V_S⁰ (site 2 of 3) in ordered MoS₁.₅Se₀.₅ (P3m1) (24-atom simulation cell, with respect to the elemental phases) was studied in LAK (remark: doubtful: it includes the strain energy of another functional's geometry), where its formation energy E_f equals 2.69 eV.

Within GGA-PBEsol, a neutral As vacancy (next to 1 Al and 3 Ga) in CuPt-ordered GaAlAs2 (R3m) (28-atom cell) is found to have an average outward breathing displacement of the defect's nearest neighbours of -0.282 Å and a max. displacement of host atoms of 0.305 Å.

Within PET-OMAD-S (machine-learned potential), C2 W1 Zr1 (P6̄m2) is found to have an arithmetic mean of the Voigt and Reuss shear moduli of 129.6 GPa, an isotropic Young's modulus in the Voigt–Reuss–Hill (VRH) scheme of 332.8 GPa, a c11 of 439.7 GPa, a c12 of 135.9 GPa, a c13 of 145.0 GPa and a c33 of 602.1 GPa.

Within GGA-PBE, a 2D sheet of ordered YCI₀.₂₅Br₀.₇₅ is found to have a mixing energy relative to isostructural YCBr and YCI sheets of 0.870 meV/atom.

A sheet of HPbOCl (C2/m) (2 layers) was studied in LAK, where its VBM depth below vacuum equals 6.17 eV.

The (10-10) surface of hcp Cu (P63/mmc) (10.9 Å film) was studied in r²SCAN (remark: doubtful: it includes the strain energy of another functional's geometry), where its surface formation energy equals 1.61 J/m². As measured, Cu (Fm-3m) has a mean surface energy of 1.725 J/m².

Within GGA-PBEsol, Al substituting for Ge in GeSnO4 (Cmmm) (1 in 4) (remark: doubtful) is found to have a substitution energy of -1.73 eV.

The (100) face of Ag1 Pd3 (I4/mmm) (thickness t = 3.9 Å) was studied in GGA-PBEsol, where its work function equals 5.06 eV.

Within r2SCAN+rVV10, Cd_Al (site 2 of 2) in Al5 Ga1 N6 (P31m) (dopant: Cd, 6.67%) is found to have a calculated maximum gap around the Fermi energy of 3.403 eV and a calculated energy gap between occupied and unoccupied states of 0.000 eV.

Within r²SCAN, the (110) surface of chalcopyrite MgSiAs2 (I-42d) (10.5 Å film) is found to have a calculated VBM–CBM gap of 1.17 eV. Experiment gives bulk MgSiAs2 (I-42d) an optical gap of 1.83 eV (at an unstated temperature).

Within GGA-PBEsol, Sc2In (P63/mmc) is found to have a formation energy of -0.44 eV atom⁻¹.

Within PET-OMat-S (machine-learned potential), ZrCo6Si6 (P6/mmm) is found to have a mean atomic volume of 12.1 Å³/atom.

Within GGA-PBE, ordered Sc₀.₅Ga₀.₅N (Pmmn) is found to have a formation energy of -0.92 eV atom⁻¹.

Er_Sc (site 2 of 2) in ordered ScIn₀.₅Al₀.₅O₃ (R3) (1-in-8 replacement) was studied in HSEsol (remark: doubtful), where its calculated maximum gap around the Fermi energy equals 5.335 eV.

Within GGA-PBEsol, the (101̄0) face of wurtzite ZnO (P6₃mc) (thickness t = 5.6 Å) is found to have an electron affinity of 4.61 eV. As measured, it has an electron affinity of 4.6 eV (single crystal, (10-10) face, sputtered and annealed, extrapolated to time zero after annealing, ARUPS).

Within rev-vdW-DF2, a 2D sheet of Ge1 H1 is found to have an electron affinity of 3.30 eV.

Within r2SCAN+D3(BJ)-ATM, the (100) surface of TiVO4 (Cmmm) (12.8 Å film) is found to have a calculated VBM–CBM gap of 0.18 eV.

Within GGA-PBE, the (010) face of Co1 Cu1 Si2 (Pmc2₁) (thickness t = 5.8 Å) is found to have a calculated VBM–CBM gap of 0.00 eV.

Within GGA-PBEsol, N_O (site 6 of 6) in Hf1 O5 W1 (Pmm2) (dopant: N, 10%) is found to have a net spin magnetization integrated over the cell of 1.061 μB.

Within PET-MAD-S 1.6 (machine-learned potential), ordered Cd₀.₄Zn₀.₆S₀.₈Se₀.₂ (R3m) is found to have a bulk modulus B0 of 64 GPa.

Within rVV10+SOC, D022 NbAl₃ is found to have an average DOS within approximately ±0.2 eV of the Fermi level of 0.133 states/eV per atom.

Within r²SCAN, C7 Si5 (P1) is found to have a mean atomic volume of 9.3 Å³/atom.

V_Mn⁰ in As2 Co1 Mn1 Na2 (P4̄m2) (24-atom simulation cell, with respect to the elemental phases) was studied in PET-OMat-S (machine-learned potential), where its formation energy E_f equals 0.52 eV.

The (001) surface of YB12 (Fm-3m) (11.2 Å film) was studied in LDA, where its work function equals 5.56 eV. Experimentally, YB12 (Fm-3m) has a work function of 4.59 eV (298 K).